| Formula | Symmetry | Case | Theory | Remark | Result | experiment |
|---|---|---|---|---|---|---|
| Si$_{3}$B$_{3}$O$_{9}$N | P-6c2 | - | r2SCAN, static, by perturbation theory | - | max. static d$_{eff}$ (all polarizations parallel) 0.99 pm/V; static Kurtz–Perry effective NLO coefficient d$_{KP}$ 0.68 pm/V | - |
| NaAl(CN$_{2}$)$_{2}$ | C2/m | (111) facet | DFT-r2SCAN | - | IP 5.67 eV | - |
| K$_{2}$Ti$_{4}$O$_{9}$ | P2$_{1}$/m | - | r2SCAN+U | - | modulus of elasticity in shear 27 GPa; elastic modulus 72 GPa | - |
| SmSbS$_{3}$ | Pnma | - | HSE06+D3 | 4f levels left out | theoretical band-gap energy 1.50 eV | - |
| D022 TiAl3 | I4/mmm | (001) surface | DFT-r2SCAN | - | E$_{surf}$ 1.95 J/m² | - |
| ZnPd$_{3}$Se$_{4}$ | P-43n | (321) facet | DFT-r2SCAN | - | E$_{surf}$ 0.83 J/m² | - |
| HfBeGa$_{2}$ | P4/mmm | (211) facet | DFT-r2SCAN | - | workfunction 4.16 eV | - |
| Ca2BeSi3 | P6/mmm | (20-21) surface | DFT-r2SCAN | - | workfunction 3.82 eV | - |
| Ti$_{5}$Sn$_{3}$ | P6$_{3}$/mcm | - | DFT-r2SCAN | - | modulus of elasticity in shear 54 GPa; elastic modulus 140 GPa | - |
| Ba$_{7}$Bi$_{8}$O$_{24}$ | Pm-3m | - | DFT-r2SCAN | - | modulus of elasticity in shear 64 GPa; elastic modulus 163 GPa | - |
| K$_{3}$Ag | C2/m | spin-orbit: if heavy | isotropic Eliashberg theory in r2SCAN | - | T$_{c}$ (iso. Eliashberg, r2SCAN, incl. any SOC correction) 0.0 K | - |
| antifluorite Mg$_{2}$Sn | - | temperature: 300 | Boltzmann equation in r2SCAN+rVV10 | - | average lattice thermal conductivity at 300 K (r2SCAN+rVV10) 8.6 W/(m K); lattice thermal conductivity along the least conductive direction at 300 K (BTE, r2SCAN) 8.64 W/(m K); ratio of largest to smallest principal lattice thermal conductivity at 300 K from the phonon Boltzmann equation at the r²SCAN level 1.00; mean relative phonon linewidth at 300 K (BTE, r2SCAN) 1.14 %; relative coherence contribution to the lattice thermal conductivity at 300 K (BTE, r2SCAN) 2.17 % | thermal conductivity = 9.2 W/(m K) (antifluorite, 300 K) |
| V$_{2}$O$_{5}$ | P2$_{1}$/m | - | r2SCAN+U+rVV10 | - | theoretical direct gap E$_{g}$^dir 2.19 eV | V2O5 (Pmmn): smallest direct gap = 2.3 eV (powder, diffuse reflectance) |
| mcbirneyite (Cu$_{3}$V$_{2}$O$_{8}$) | - | - | r2SCAN+U | - | density 4.50 g/cm3; signed distance to the hull of all other phases (positive above) 6 meV atom⁻¹ | density = 4.5 g/cm³ (mcbirneyite, calculated from X-ray cell) |
| RaHfO$_{3}$ | Pm-3m | - | DFT-r2SCAN | - | low-frequency dielectric constant 35.0 | - |
| ZnHfF$_{6}$ | R-3 | - | DFT-r2SCAN | - | K$_{0}$ 13 GPa | - |
| V$_{2}$CoNi | I4/mmm | - | OFR2 | - | cell volume per atom 11.4 Å³ per atom | - |
| pyrochlore-type WO$_{3}$ | - | - | DFT-r2SCAN | without LO-TO splitting | highest optical phonon frequency at Γ 986 cm-1 | - |
| NiSc$_{4}$N$_{4}$ | I4/mmm | - | DFT-r2SCAN | - | formation energy -1.87 eV/atom | - |
| Zn$_{9}$Ga$_{4}$Te$_{11}$ | Pm | - | r2SCAN+rVV10 | - | formation energy -0.45 eV/atom | - |
| Zr$_{2}$TiO$_{6}$ | P2$_{1}$/c | (013) facet | DFT-r2SCAN | - | E$_{surf}$ 1.18 J/m² | - |
| HgMo$_{3}$Se$_{6}$ | P-6m2 | - | r2SCAN+rVV10 | - | K$_{0}$ 47 GPa | - |
| Cs$_{2}$TeSe$_{2}$ | Cmc2$_{1}$ | - | r2SCAN+rVV10 | - | modulus of elasticity in shear 10 GPa; elastic modulus 24 GPa | - |
| Rb$_{5}$SnP$_{3}$ | P2$_{1}$/c | - | r2SCAN+rVV10 | - | density 3.58 g/cm3; signed distance to the hull of all other phases (positive above) 2 meV atom⁻¹; cohesive energy E$_{c}$ 2.51 eV/atom | - |